Computed values

crystal & space group & system & theory & remark & result & experiment \\
\hline
CuMnYAs2 & I-4m2, no. 119 & - & PBEsol+DMFT & not the ground state & long-time d-shell moment in the paramagnet (maximum over sites) 2.919 Bohr magnetons; largest instantaneous d-electron local moment 3.200 Bohr magnetons & - \\
MoS2 & P63mc & - & r²SCAN+D3(BJ) & - & average volume per atom 17.7 Å^3/atom & MoS2 (R3m): volume 17.61 Å³/atom (diffraction) \\
indium(I) bromide & Pm-3m, no. 221 & - & LDA & - & CBM effective mass 0.09 m_e & - \\
In3GaAl2As6 & Cm & - & TASK & - & CBM effective mass 0.10 m_e & - \\
Al3Ti4 & P6/mmm, no. 191 & +1% uniaxial strain parallel to [11-20] & SevenNet-0 (machine-learned potential) & - & average volume per atom 16.7 Å^3/atom & - \\
LiCo2Si & Fm-3m, no. 225 & - & r²SCAN & - & formation enthalpy -0.31 eV per atom & - \\
GaCo3Ge2 & P6/mmm, no. 191 & - & BLYP & - & magnetic moment per atom 0.08 μB per atom & - \\
InFeO4 & P21/c, no. 14 & - & HSE06 & - & magnetic moment per atom 0.50 μB per atom & - \\
CaFeGe2 & Cmcm & - & r²SCAN & - & magnetic moment per atom 0.00 μB per atom & - \\
Be3Cd2S5 & I-4m2, no. 119 & - & MACE-MPA-0 (machine-learned potential) & - & formation enthalpy -0.81 eV per atom & - \\
PtHfGe & Pnma, no. 62 & +1% (010) biaxial strain & r²SCAN & - & cell parameter a 6.702 Å; cell length b 3.923 Å; unit-cell edge length c 7.739 Å; ρ 14.56 g/cm³; average nearest-neighbor distance 2.601 Å; shortest Hf–X distance (X in the first shell) 2.757 Å & PtHfGe (Pnma): a = 6.604, b = 3.952, c = 7.63 Å (X-ray diffraction, on the paper's own axes) \\
In2Ni3AgZr2 & P-4m2, no. 115 & -1.5% uniaxial strain parallel to [001] & r²SCAN & - & average lateral strain 0.640 % & - \\
tantalum digermanide & Pnma, no. 62 & - & GGA-PBEsol & - & average volume per atom 16.6 Å^3/atom & TaGe2 (P6222): volume 15.79 Å³/atom (diffraction) \\
AlWO4 & C2/m, no. 12 & - & r²SCAN0 & - & calculated direct gap Eg,dir 3.350 eV & - \\
C12H4I4O2S4 & P-1 & at 3 GPa & PET-MAD-S 1.6+D3(BJ) (machine-learned potential) & - & average volume per atom 14.8 Å^3/atom & C12H4I4O2S4 (P-1) at ambient pressure: volume 17.76 Å³/atom (300 K, diffraction) \\
CaAg6Sn2 & P4/mmm & - & SevenNet-l3i5 (machine-learned potential) & doubtful: it relaxed to a cell whose proportions differ from the given one's by over 8% & elastic tensor component C44 18.82 GPa; Poisson's ratio (Hill) 0.389; polycrystalline longitudinal elastic wave velocity vl 3.173 km s⁻¹; speed of sound (shear waves, polycrystal) 1.351 km s⁻¹; Debye temperature from elastic wave velocities 162.5 K & - \\
Bi6Y5La & C2/m, no. 12 & -2.4% uniaxial strain parallel to [100] & r²SCAN & - & density of states within about 0.4 eV of the Fermi energy 0.126 states/eV per atom; energy difference ΔE with respect to the unstrained lattice 4.333 meV per atom; stress along the uniaxial loading direction (positive for tension) -1.738 GPa & - \\
dibarium ferrite & P4/mmm, no. 123 & - & r²SCAN & not the ground state & density of states within about 0.2 eV of the Fermi energy 0.293 states/eV per atom; spin polarisation of the electronic states near the Fermi level -64.85 %; highest spin magnetic moment among all atomic sites 3.797 Bohr magnetons & BaFeO2.5 (monoclinic vacancy-ordered perovskite, P21/c): ordered moment 4.2 μB (for Fe, 300 K, neutron powder diffraction) \\
Pt7Co & Fm-3m, no. 225 & -2% (001) biaxial strain & r²SCAN & - & average volume per atom 14.7 Å^3/atom & - \\
InRhFeZr & F-43m, no. 216 & - & MACE-MPA-0 (machine-learned potential) & - & polycrystalline longitudinal elastic wave velocity vl 4.819 km s⁻¹; speed of sound (shear waves, polycrystal) 2.468 km s⁻¹; Debye temperature from elastic wave velocities 321.6 K & - \\
ZnAg2SiO4 & Pc, no. 7 & +0.5% (010) biaxial strain & HSE06 & - & calculated energy gap 2.25 eV & - \\
Al2V3C2N3 & R3m, no. 160 & lattice parameters set to V3Cr2C2N3 values & N12 & - & density of states within about 0.2 eV of the Fermi energy 0.428 states/eV per atom & - \\
IrFe3N & Pm-3m, no. 221 & - & GGA-PBEsol & - & density of states within about 0.2 eV of the Fermi energy 1.048 states/eV per atom; spin polarisation of the electronic states near the Fermi level -16.22 %; highest spin magnetic moment among all atomic sites 2.183 Bohr magnetons & - \\
Os3YB2 & P6/mmm, no. 191 & - & GGA-PBEsol & - & average volume per atom 13.1 Å^3/atom & - \\
TaSiP & P4/nmm & - & HSE06 & - & average volume per atom 14.9 Å^3/atom & - \\
Al4NiRh3 & P4/mmm, no. 123 & - & SevenNet-0 (machine-learned potential) & - & lowest optical phonon frequency at Γ (imaginary shown as negative) 68.52 1/cm & - \\
Nb2NiCo3 & R-3m & - & MACE-MPA-0 (machine-learned potential) & without LO-TO splitting & maximum zone-center phonon frequency (no LO-TO splitting) 339 1/cm & - \\
Co4Au & I4/m & spins ferromagnetic & GGA-PBEsol & - & magnetic moment per atom 1.32 μB per atom & - \\
Pt3Fe8Pd & P2/m, no. 10 & - & PET-OMat-S (machine-learned potential) & - & lowest optical phonon frequency at Γ (imaginary shown as negative) 52.42 1/cm & - \\
TaAl2C2 & Imm2, no. 44 & - & GGA-PBEsol & - & density of states within about 0.4 eV of the Fermi energy 0.360 states/eV per atom; ΔE relative to the C2/c configuration 11.52 meV per atom & - \\
Nb3Si5C8 & P3m1, no. 156 & at 6 gigapascals & r²SCAN & - & cell parameter a 3.153 Å; unit-cell edge length c 21.39 Å; ρ 4.644 g/cm³; average nearest-neighbor distance 1.919 Å; shortest Si–X distance (X in the first shell) 1.861 Å; maximum first-shell bond length around silicon 1.932 Å & - \\
Ga2Ti & Cmmm, no. 65 & - & vdW-DF3-opt1 & - & density of states within about 0.2 eV of the Fermi energy 0.410 states/eV per atom & - \\